Within DFT (PBEsol), CrHfC [P3m1] is found to have a mean density of states in a window of roughly ±0.2 eV centred on EF of 0.924 states/eV per atom, a mean magnitude of the group velocity on the Fermi surface of 2.053 10⁵ m/s, a degree of spin polarisation around EF of -20.09 %, an elastic modulus C11 of 363.1 GPa, an elastic modulus C12 of 73.55 GPa and an elastic modulus C13 of 110.2 GPa.

Within HSE06 hybrid DFT, BiLu2SbO6 [R3] is found to have a calculated E_gap of 4.43 eV.

Ga3RuMg2 [R-3m] (-3% biaxial strain parallel to (0001)) was studied in HSE06 hybrid DFT, where its cell volume per atom equals 15.8 A^3/atom.

Within mTASK, VY2AsO8 [I-4m2] is found to have an effective mass of electrons of 2.65 m_0.

Within HISS, AlGaInSb3 [Cc] is found to have a cell volume per atom of 30.4 A^3/atom.

Within DFT (PBEsol), ZnMn3C [Pm-3m] ((110) plane strained biaxially by +2.4%, remaining dimensions unchanged) is found to have a lowest zone-center optical phonon frequency (negative if imaginary) of 160.4 cm-1.

Within r²SCAN+rVV10, SnTe [Pnma] (at 4 GPa) is found to have a lowest zone-center optical phonon frequency (negative if imaginary) of 25.85 cm-1.

Within HISS, VAu3 [P4/nmm] is found to have a cell volume per atom of 16.5 A^3/atom.

As measured, Zr2N2S (P-3m1) has a volume of 14.43 Å³/atom (diffraction). Zr2N2S [I4/mmm] was studied in r2SCAN meta-GGA, where its cell volume per atom equals 20.6 A^3/atom.

AlGaS3 [Cc] (uniaxially strained by +0.5% along [001]) was studied in DFT (PBEsol) (remark: without LO-TO splitting), where its highest phonon wavenumber at q = 0 (without LO–TO splitting) equals 492 cm-1.

Ac4Se3SCl4 [P-43m] was studied in r2SCAN meta-GGA, where its ΔHf equals -2.61 eV/atom.

Within r2SCAN meta-GGA, PbMg2CdTeSSe2 [P1] is found to have a mean bond length at the Mg site for 4-fold coordination of 2.620 Å.

Experimentally, unstrained ZnSe (P63mc) has a volume of 22.39 Å³/atom (diffraction). wurtzite ZnSe [P63mc] (uniaxially strained by +2% along [1-100]) was studied in PET-MAD-S 1.6 (machine-learned potential), where its cell volume per atom equals 23.0 A^3/atom.

Within SCAN, Ag3Pt [Pm-3m] (at 4 GPa) (remark: doubtful) is found to have a mean density of states in a window of roughly ±0.2 eV centred on EF of 0.265 states/eV per atom.

Within DFT (PBEsol), RuTiHfN3 [I4mm] is found to have a cell volume per atom of 10.3 A^3/atom.

Within DFT (PBEsol), Ir4ZrHf3As4 [P-43m] is found to have a ΔHf of -0.88 eV/atom.

Within HSE06 hybrid DFT, GaLiTe2 [I4/mcm] is found to have a ΔHf of -0.62 eV/atom.

Within BEEF-vdW, Ir5Sr [P6/mmm] is found to have an elastic modulus C33 of 401.0 GPa, an elastic modulus C44 of 73.26 GPa, a νH of 0.327, a polycrystalline longitudinal sound velocity of 4.252 km s⁻¹, a transverse wave speed cT in a polycrystalline solid of 2.155 km s⁻¹ and an elastic Debye temperature θD of 272.4 K.

Zn2CdMgS4 [I-42m] (uniaxially strained by -1.5% along [110]) was studied in r2SCAN meta-GGA, where its strain averaged over the two transverse directions equals 0.456 %.

Mg5CaSb4 [P-3m1] (at the lattice parameters of CaMg5As4) was studied in HSEsol, where its calculated direct band gap equals 2.107 eV.

Within HSE06 hybrid DFT, MnCu2SbS4 [I-42m] is found to have a magnetic moment per atom of 0.50 Bohr magnetons per atom.

Within DFT-LDA, SnSi5 [I-4m2] is found to have a ΔHf of 0.09 eV/atom.

Within DFT (PBEsol), CaBrF [F-43m] is found to have a calculated E_gap of 5.26 eV.

Within rSCAN, RhTi5 [P4/mmm] is found to have a calculated E_gap of 0.00 eV.

Within optB86b-vdW, TaLaN2O [Ima2] is found to have a mh* (harmonic average over directions) of 1.546 m_0.

NaGaGeO4 [I-4] was studied in DFT (PBEsol), where its K0 equals 47 GPa.

Al2La2Y [Cmmm] was studied in rVV10 (remark: doubtful: it includes the strain energy of another functional's geometry), where its ΔHf equals -0.21 eV/atom.

Within revTPSS, CaSrBa2Te4 [P2/m] is found to have a calculated E_gap of 1.60 eV.

Within r2SCAN meta-GGA, GaIn2Ag3O6 [C2/m] (remark: doubtful) is found to have a mh* (harmonic average over directions) of 0.911 m_0.

InAg2Ti [P2/m] was studied in PBEsol+DMFT, where its calculated E_gap equals 0.00 eV.

Zn2MgSe3 [I-4m2] was studied in GLLB-SC, where its mh* (harmonic average over directions) equals 0.382 m_0.

Measurements on Bi2Te3 (R-3m) find a volume of 33.95 Å³/atom (diffraction). Within DFT-LDA, Bi2Te3 [Pnma] is found to have a cell volume per atom of 33.5 A^3/atom.